First-principles data

| formula | space group | case | functional | remark | result | measured |
|---|---|---|---|---|---|---|
| W2RuPd2Si4 | P3m1 | on the lattice of W2RuNi2Si4 | PBEsol | - | N(E) within ~0.2 eV of E_F 0.413 states/eV per atom; G_H 53.95 GPa; Young's modulus (Voigt–Reuss–Hill average) 152.5 GPa; C11 364.3 GPa; C12 253.7 GPa; C13 254.3 GPa | - |
| La4RhAu2In | R-3m, No. 166 | at 1.5 GPa | r2SCAN | - | N(E) within ~0.2 eV of E_F 0.609 states/eV per atom | - |
| Co4PtNi4 | I4/mmm, No. 139 | - | r2SCAN | - | N(E) within ~0.2 eV of E_F 0.832 states/eV per atom; spin polarisation near the Fermi level -66.37 %; max. atomic spin moment m_s 1.939 Bohr magnetons | - |
| TaZn7 | Fm-3m | +1.5% uniaxial strain along [111] | HSEsol | - | N(E) within ~0.2 eV of E_F 0.180 states/eV per atom | - |
| Ca2Ti2As2OCl2 | I4/mmm, No. 139 | +0.75% biaxial strain in the (001) plane | PBEsol | - | N(E) within ~0.2 eV of E_F 0.501 states/eV per atom; max. atomic spin moment m_s 0.001 Bohr magnetons; E(ε) − E(0) 1.336 meV/atom; average in-plane stress (σ_xx + σ_yy)/2 (tensile > 0) 1.563 GPa | - |
| WMn2InB4 | Pmmm, No. 47 | - | LDA | - | N(E) within ~0.2 eV of E_F 0.565 states/eV per atom; spin polarisation near the Fermi level 21.53 %; max. atomic spin moment m_s 0.695 Bohr magnetons | - |
| SrZn3Ga | I4mm | - | MS2 | - | N(E) within ~0.2 eV of E_F 0.442 states/eV per atom | - |
| V3NbRu2 | P4/mmm, No. 123 | on the lattice of V3NbFe2 | SCAN+rVV10 | - | N(E) within ~0.2 eV of E_F 0.894 states/eV per atom | - |
| Ta3W2Mo4 | P-3m1, No. 164 | - | PBEsol | doubtful | N(E) within ~0.2 eV of E_F 0.494 states/eV per atom | - |
| La2Cu2Au3 | C2/m | - | vdW-DF2 | - | N(E) within ~0.2 eV of E_F 0.616 states/eV per atom | - |
| LuCu2Si | Cmcm, No. 63 | +2% biaxial strain in the (100) plane | LDA (VWN) | - | N(E) within ~0.2 eV of E_F 0.399 states/eV per atom | - |
| ZrZn2Ga | P63/mmc, No. 194 | on the lattice of ZrCu2Ga | r2SCAN-L | - | N(E) within ~0.2 eV of E_F 0.507 states/eV per atom | - |
| Hf2PtNi3Al2 | P3m1, No. 156 | - | r2SCAN | - | N(E) within ~0.2 eV of E_F 0.550 states/eV per atom | - |
| Sc5PSe4 | I4/m | +1.6% uniaxial strain along [100] | SCAN | - | N(E) within ~0.2 eV of E_F 0.462 states/eV per atom | - |
| FeZn | P4/mmm, No. 123 | - | vdW-DF-cx+SOC | - | N(E) within ~0.2 eV of E_F 0.502 states/eV per atom; max. atomic spin moment m_s 2.329 Bohr magnetons; largest magnitude of the atomic orbital moment μ_L 0.058 Bohr magnetons | - |
| Mn4CuAgGa2 | Pm, No. 6 | on the lattice of V4CuAgGa2 | HSE06 | - | N(E) within ~0.2 eV of E_F 0.308 states/eV per atom; spin polarisation near the Fermi level -21.41 %; max. atomic spin moment m_s 4.064 Bohr magnetons | - |
| Ru2NiAl2 | I4mm, No. 107 | +1.2% uniaxial strain along [001] | vdW-DF3-opt2 | - | N(E) within ~0.2 eV of E_F 1.104 states/eV per atom | - |
| HfFe2In | P4/mmm, No. 123 | on the lattice of TiFe2In | MS0 | - | N(E) within ~0.2 eV of E_F 0.553 states/eV per atom; average v_F 3.998 10⁵ m/s; spin polarisation near the Fermi level -8.95 %; max. atomic spin moment m_s 1.999 Bohr magnetons | - |
| hexagonal WC | P-6m2 | -1.5% uniaxial strain along [11-20] | HSE12s | - | N(E) within ~0.2 eV of E_F 0.089 states/eV per atom; E(ε) − E(0) 5.315 meV/atom; σ (uniaxial, tension positive) -11.52 GPa | - |
| Ti8Ni | I4/mmm, No. 139 | - | r2SCAN+rVV10 | - | N(E) within ~0.2 eV of E_F 1.637 states/eV per atom | - |
| ReCo3 | P63/mmc | - | PBEsol | doubtful | N(E) within ~0.2 eV of E_F 1.192 states/eV per atom | - |
| Mg2AlSi2 | Immm | +1.6% uniaxial strain along [010] | r2SCAN | - | N(E) within ~0.2 eV of E_F 0.325 states/eV per atom; E(ε) − E(0) 2.602 meV/atom; σ (uniaxial, tension positive) 2.456 GPa | - |
| Y4STe5 | C2/m, No. 12 | - | BEEF-vdW | - | N(E) within ~0.2 eV of E_F 0.184 states/eV per atom | - |
| cubic Mn3Ga | Fm-3m, No. 225 | at 1.5 GPa | HSE06 | - | N(E) within ~0.2 eV of E_F 0.316 states/eV per atom; spin polarisation near the Fermi level -7.70 %; max. atomic spin moment m_s 4.395 Bohr magnetons | Mn3Ga (I4/mmm) at ambient pressure: ordered moment = 3 μB (powder, for Mn, neutron diffraction) |